[r2SCAN+rVV10] ordered In₀.₇₅Al₀.₂₅Bi [P4̄3m, no. 215]: ΔHf = -0.02 eV atom⁻¹
[r2SCAN, with independent particles] Dy₃TlS [Pnma, no. 62]: optical constant k of the film at 365 nm = 1.64, 365 nm refractive index (RI) of the film = 2.07
[HSE06] As₂Te₂Se [R3̄m, no. 166]: theoretical minimum direct band gap = 0.75 eV
[Meep, on r2SCAN] TiW2Si6 [C222], gap: HSE06: best focus (BF) difference between two pitches on the photomask = 6.7 nm, image contrast of the mask's dense lines = 91.3 %
[r2SCAN] MgCdZn₂O₄ [Pmn2₁, no. 31], temperature: 300: max. principal κL (300 K, BTE, r2SCAN) = 13.01 W/mK, lattice contribution to the thermal conductivity at 300 K (directional average, single isotope per element, r2SCAN + BTE) = 11.79 W/mK, τ_4ph⁻¹/τ_tot⁻¹ for heat-carrying modes (r2SCAN-BTE, T = 300 K) = 8.0 %, Λ at κ_cum/κL = 0.5 (r2SCAN phonon BTE, 300 K) = 108.4 nm, lattice contribution to the thermal conductivity along a at 300 K (Boltzmann transport, r2SCAN functional) = 11.81 W/mK, r2SCAN lattice thermal conductivity κL in the b direction at 300 K from the phonon Boltzmann equation = 9.09 W/mK
[a learned potential, in random cells that it relaxed and DFT didn't] Nb₂VB₆ [P6/mmm, no. 191], pair: Nb V: MLIP ordering energy (MLIP-relaxed cells, no DFT relaxation) = 12 meV per atom
[Boltzmann equation in the hybrid HSE06+D3] DyO(NO₃) [Aem2, no. 39] (remark: relaxed again to an a axis 12% shorter than its try's): HSE06-BTE average phonon linewidth normalized by frequency at 300 K = 10.90 %
[HSE06] LuInO₃ [Ibca, no. 73]: mean atomic volume = 13.6 A^3/atom
[r2SCAN] Sc₃CuAl₃Ge₂ [P6̄2m, no. 189]: r2SCAN resistivity of a square wire of width 8 nm at 300 K, including any spin-orbit correction = 43.5 μΩ-cm, electron transport relaxation time τtr at 300 K (Drude model, r2SCAN, incl. any SOC correction) = 12.3 fs, phonon-limited electrical resistivity at 77 K from the Ziman formula = 3.66 μΩ-cm, plasma energy ħω_p calculated with r2SCAN, including any SOC shift = 3.54 eV, d ln ρe-ph/dT at T = 300 K (r2SCAN, SOC-corrected where applicable) = 0.383 % per K, ratio of worst-direction to best-direction resistivity in r2SCAN, after any SOC correction = 1.58
[r2SCAN with the gap of HSE06, with independent particles] Ga2SiTe [I-42d]: largest principal refractive index at 1550 nm = 3.47
[r2SCAN] YRhSi(101) slab [Pnma, no. 62]: work function φ = 2.87 eV
[HSE06, on the structure from r2SCAN+U+rVV10] MnFeCl4 [R-3m]: HSE06 electronic dielectric constant = 3.25
[strained cells' stresses (r2SCAN+rVV10)] AgCd2AlTe4 [I-42m]: longitudinal modulus CL as entered in AMSET = 66 GPa
[r2SCAN] LaPd2 [Cmcm]: r2SCAN electron-phonon resistivity at 300 K in the lowest-resistivity direction, including any SOC correction = 19.53 μΩ-cm
[the bands' velocities (r2SCAN, with PBEsol's spin-orbit correction)] AuGa [Pnma, no. 62]: intraband plasma energy at the r2SCAN level = 6.11 eV
[r2SCAN] ZrGeSb [P4/nmm, no. 129]: ΔHf = -0.65 eV atom⁻¹
[r2SCAN] calcium pyrotantalate [Fd3̄m, no. 227]: compression modulus = 164 GPa
[r2SCAN+U] HfV3O9 [Cc] (remark: the magnetic order is undecided): total magnetic moment per atom = 0.08 μ_B/atom
[Boltzmann equation in r2SCAN] CaMg₂Bi₂ [P3̄m1, no. 164]: Wigner coherence term as a fraction of the total lattice thermal conductivity at 300 K (r2SCAN, Boltzmann transport) = 1.10 %, κL,max/κL,min at 300 K (r2SCAN, BTE) = 1.05, minimum principal component of κph(300 K) from the BTE at the r²SCAN level = 4.67 W/mK, mean relative spectral width of the phonon modes at 300 K from Boltzmann transport theory at the r²SCAN level = 1.49 %, lattice thermal conductivity (κxx + κyy + κzz)/3 at 300 K (r2SCAN, BTE) = 4.75 W/mK [measured: thermal conductivity 2.9 W/(m K) (polycrystal, 302 K, less the electrons' part)]
[Boltzmann equation in r2SCAN] AgScSe₂ [P2₁2₁2₁, no. 19]: Wigner coherence term as a fraction of the total lattice thermal conductivity at 300 K (r2SCAN, Boltzmann transport) = 40.88 %, κL,max/κL,min at 300 K (r2SCAN, BTE) = 1.44, minimum principal component of κph(300 K) from the BTE at the r²SCAN level = 0.63 W/mK, mean relative spectral width of the phonon modes at 300 K from Boltzmann transport theory at the r²SCAN level = 7.72 %, lattice thermal conductivity (κxx + κyy + κzz)/3 at 300 K (r2SCAN, BTE) = 0.80 W/mK
[r2SCAN] Ga4GeSb2Se [I-42m], temperature: 300, carriers: holes, doping: 19: second-best-axis μp at 300 K computed with AMSET = 380 cm2/V·s, polar optical phonon (POP) fraction of intrinsic hole scattering at 300 K = 85 %, hole POP scattering rate at 300 K (undoped crystal) = 12.2 per ps, hole drift mobility μ computed using AMSET at a carrier density of 10¹⁹ cm⁻³ and 300 K = 167 cm2/V·s, hole conductivity σp from AMSET (10¹⁹ holes/cm³, 300 K) = 268 S/cm, (S²σ)_max for hole doping along the highest-PF axis (AMSET, T = 300 K) = 20.3 μW/(cm K²)
[G0W0@r2SCAN] SrW₂O₆ [C2/m, no. 12], start: r²SCAN: smallest direct quasiparticle gap from G0W0 on top of r2SCAN = 3.15 eV, G₀W₀/r²SCAN gap difference Eg(direct) − Eg(fundamental) = 0.09 eV
[derived from AMSET without the carriers' screening of phonons (r2SCAN's bands fitted to HSE06's, with spin-orbit coupling), and from the phonons' Boltzmann equation (r2SCAN)] AgMg₂InS₄ [Cm, no. 8]: dimensionless figure of merit at 600 K, optimised over electron concentration, with the phonon thermal conductivity scaled from 300 K = 0.184
[r2SCAN] manganese(II) aluminate(110) slab [Imma, no. 74]: γ_surf = 1.15 J m-2